Simulation summary

crystal  space group  case  theory  remark  result  lab value
InCrO3  R3c  -  r2SCAN meta-GGA  -  largest spin moment on one atom 2.891 μB  InCrO3 (Pnma): ordered moment 2.5 μB (for Cr, at 1.5 K, by neutron diffraction, on a polycrystal)
tetragonal VF2  P42/mnm, no. 136  (001) in-plane biaxial strain of +1%  HSE03  -  largest spin moment on one atom 2.732 μB  -
rhombohedral Mn2ZrSnO6  R3, no. 146  -  DFT-LDA  -  largest spin moment on one atom 4.608 μB  -
orthorhombic Sr2LaNi3O7  Pmm2, no. 25  -  PBE+U  -  largest spin moment on one atom 1.670 μB  -
rhombohedral GdAg3Al7  R-3c, no. 167  -  PBE+U  -  largest spin moment on one atom 6.930 μB  -
monoclinic Hf3VO8  C2/m, no. 12  +3% axial strain in the [010] direction  HSE03  -  largest spin moment on one atom 0.824 μB  -
monoclinic Rb2Cr2Sb2O7  C2/m, no. 12  -  PBE+U  -  largest spin moment on one atom 2.810 μB  -
cubic Sr2NiWO6  Fm-3m, no. 225  -  SCAN  -  largest spin moment on one atom 1.687 μB  Sr2NiWO6 (tetragonal B-site ordered double perovskite, I4/m): ordered moment 1.9 μB (for Ni, 1.5 K, neutron powder diffraction)
cubic perovskite RbMnF3  -  -  r2SCAN meta-GGA  -  largest spin moment on one atom 4.576 μB  -
tetragonal Ni15Al4Ge  P4/mmm, no. 123  -  DFT (PBE)  -  largest spin moment on one atom 0.280 μB  -
NaFeSn2O6  C2/c  spins alternating (001) planes  r2SCAN meta-GGA  -  largest spin moment on one atom 4.099 μB; energy relative to the ferromagnetic start -23.05 meV per Fe atom  -
trigonal VSnS4  P3m1, no. 156  (0001) in-plane biaxial strain of -0.75%  LDA+U  -  largest spin moment on one atom 1.360 μB  -
Na2CoRe2O8  P-1  -  r2SCAN meta-GGA  -  largest spin moment on one atom 2.250 μB  -
rutile MoO2  -  -  HSE06 hybrid DFT  -  largest spin moment on one atom 1.171 μB  -
NaCoZr2F11  C2/m  -2% uniaxial strain along [010]  DFT (PBEsol)  -  largest spin moment on one atom 2.567 μB; uniaxial stress, positive in tension -2.788 GPa  -
corundum V2O3  -  -2.4% axial strain in the [0001] direction  r2SCAN+rVV10  -  largest spin moment on one atom 1.490 μB  unstrained V2O3 (R-3c): ordered moment 1.2 μB (for V)
rhombohedral Fe6Pd7In13  R-3, no. 148  -  DFT (PBE)  -  largest spin moment on one atom 2.440 μB  -
orthorhombic Hf2VRu3As3  Ima2, no. 46  -  DFT (PBE)  -  largest spin moment on one atom 1.270 μB  -
CrCl3  R-3  on the lattice of CrBr3  HSE06 hybrid DFT  -  largest spin moment on one atom 2.854 μB  unstrained CrCl3 (hexagonal): ordered moment 2.7 μB (for Cr, neutron diffraction)
tetragonal Mn4NiGe  P4/mcc, no. 124  -  DFT (PBE)  -  largest spin moment on one atom 2.920 μB  -
rhombohedral SbInNi2O6  R3, no. 146  (0001) in-plane biaxial strain of +3%, no out-of-plane cell relaxation  DFT (PBE)  -  largest spin moment on one atom 1.469 μB  unstrained SbInNi2O6 (trigonal corundum-related Ni3TeO6 type, R3): ordered moment 1.89 μB (for Ni, 1.7 K, neutron powder diffraction)
hexagonal Co2RhNiP2  P-62m, no. 189  -  vdW-DF-cx  -  largest spin moment on one atom 0.305 μB  -
Rb2KMnF6  I4/mmm  -  r2SCAN meta-GGA  -  largest spin moment on one atom 3.730 μB  -
trigonal Cs2Bi2Ni2O7  P-3m1, no. 164  -  r2SCAN meta-GGA  -  largest spin moment on one atom 1.850 μB  -
monoclinic Na3CrP2O8  C2/c, no. 15  -  PBE+U  -  largest spin moment on one atom 2.920 μB  -
triclinic BaCoP2O7  P-1, no. 2  -  PBE+U  -  largest spin moment on one atom 2.750 μB  -
rhombohedral CrF3  R-3c, no. 167  (0001) in-plane biaxial strain of +3.6%, no out-of-plane cell relaxation  DFT (PBEsol)  -  largest spin moment on one atom 2.381 μB; energy relative to the unstrained cell 6.585 meV/atom; mean in-plane stress, positive in tension 2.387 GPa  unstrained CrF3 (rhombohedral VF3 type, R-3c): ordered moment 3 μB (for Cr, neutron diffraction)
CaLaCoO4  P212121  -  r2SCAN meta-GGA  -  largest spin moment on one atom 1.760 μB  -
tetragonal Zr2Co2In  P4/mbm, no. 127  -  DFT (PBE)  -  largest spin moment on one atom 0.000 μB  -
Li2FeHfF8  I-4  -  r2SCAN meta-GGA  -  largest spin moment on one atom 3.730 μB  -
rhombohedral ScBi2FeO6  R3, no. 146  (0001) in-plane biaxial strain of +1.5%  LAK  not the ground state  largest spin moment on one atom 4.128 μB  -
monoclinic FeNiO2  C2/m, no. 12  -  PBE+U  -  largest spin moment on one atom 3.534 μB  -